Computed values

PBE run on cubic titania (Fd-3m, cubic), -1.5% (001) biaxial strain finished: theoretical density = 1.801 g cm⁻³, ⟨dNN⟩ = 1.816 Å, shortest Ti nearest-neighbour distance = 1.816 Å, maximum distance from Ti to its first-shell neighbors = 1.816 Å, lattice strain Δd/d0 of the (001) planes = 2.299 % [experimental value: unstrained TiO2 (phase not stated): density 4.2 g/cm³ (300 K)]
PBE+rVV10L run on rhombohedral AgAl (R-3m, rhombohedral) finished: atomic volume = 16.7 Å3/atom
r2SCAN run on monoclinic Zr5Hf2CN6 (Cm, monoclinic) finished: density of electronic states g(E) within roughly 0.4 eV on either side of the Fermi level = 0.282 states/eV per atom
r2SCAN run on hexagonal In2CdGeO6 (P-6m2, hexagonal) finished: atomic volume = 13.1 Å3/atom
HSE06 run on SnGeO2 (Cmc21), at 1 GPa finished: theoretical smallest direct gap = 2.823 eV
PET-MAD-S 1.6+D3(BJ) (machine-learned potential) run on trigonal ZrHf2Se6 (P-31m, trigonal), under 1.5 GPa finished: atomic volume = 24.1 Å3/atom
PBEsol run on Na2Mg2CS (P4mm) finished: cell length a = 4.083 Å, c-axis length = 6.467 Å, theoretical density = 2.136 g cm⁻³, ⟨dNN⟩ = 2.444 Å, shortest Na nearest-neighbour distance = 2.651 Å, maximum distance from Na to its first-shell neighbors = 3.225 Å
PBEsol run on tetragonal SnFe4Ti2C (P4/mmm, tetragonal), under 4 GPa finished: ΔV/V0 = -1.644 %
PBE+D3(BJ) run on Hf2SnSe6 (P-3m1) finished: atomic volume = 24.8 Å3/atom
BLYP run on rock-salt InN (Fm-3m) finished: atomic volume = 13.6 Å3/atom [experimental value: InN (P63mc): volume 15.39 Å³/atom (diffraction)]
PET-OMat-S (machine-learned potential) run on MnTa2O6 (P42/mnm) finished: atomic volume = 12.2 Å3/atom [experimental value: MnTa2O6 (Pbcn): volume 11.71 Å³/atom (diffraction)]
PBE run on TaNb3C4 (Pm), on the lattice of TaNb3N4 finished: density of electronic states g(E) within roughly 0.2 eV on either side of the Fermi level = 0.584 states/eV per atom
PBE run on molybdenum finished: bulk elastic modulus = 259 GPa [experimental value: bulk modulus 272 GPa (body-centred cubic, XRD in diamond-anvil cell)]
LDA run on orthorhombic Sn2S3Se (Pmc21, orthorhombic), under uniaxial strain of -2% in the [010] direction finished: theoretical smallest direct gap = 0.600 eV
HSEsol run on GaS, sheet finished: theoretical smallest direct gap = 3.602 eV
r2SCAN run on rhombohedral Cd3PbTe4 (R3m, rhombohedral) finished: mh* (harmonic average over directions) = 0.640 mₑ
PBE+D3(BJ) run on trigonal Zr5S8Se2 (P-3m1, trigonal) finished: me* = 0.56 mₑ
AM05 run on cubic NaSb (F-43m, cubic) finished: density of electronic states g(E) within roughly 0.2 eV on either side of the Fermi level = 1.966 states/eV per atom, Fermi-surface average of vF = 3.009 10⁵ m/s
PET-MAD-S 1.6 (machine-learned potential) run on cubic BaSnO3 (Pm-3m) finished: atomic volume = 14.1 Å3/atom [experimental value: volume 13.87 Å³/atom (diffraction)]
PBEsol run on rock-salt TiC (Fm-3m), +1% biaxial strain in the (111) plane finished: density of states at the Fermi level = 0.152 states/eV per atom, elastic strain energy = 3.200 meV per atom, average of the two in-plane principal stresses (tension taken as positive) = 5.259 GPa
BKS (force field) run on beta-quartz silicon dioxide, under uniaxial strain of -0.75% in the [0001] direction finished: atomic volume = 13.8 Å3/atom [experimental value: unstrained SiO2 (P6222): volume 13.23 Å³/atom (diffraction)]
PBEsol run on Be2C (Fm-3m), +3% uniaxial strain along [110] (remark: without LO-TO splitting) finished: highest optical phonon frequency at Γ = 714 cm⁻¹
LDA run on hexagonal Cu4Hf3Ge2 (P-62m, hexagonal), under uniaxial strain of +3.6% in the [11-20] direction finished: theoretical VBM–CBM gap = 0.00 eV
PBEsol run on tr3-calcium disilicide finished: density of electronic states g(E) within roughly 0.2 eV on either side of the Fermi level = 0.250 states/eV per atom, Fermi-surface average of vF = 4.101 10⁵ m/s